First-principles data

| Compound | Symmetry | lab value | Functional | Energy of formation [eV per atom] |
|---|---|---|---|---|
| Co2MnSi | P4/mmm | Co2MnSi (Fm-3m): formation enthalpy = -169.6 kJ/mol (powder, 298 K, high-temperature direct synthesis calorimetry) | r2SCAN | -0.4 |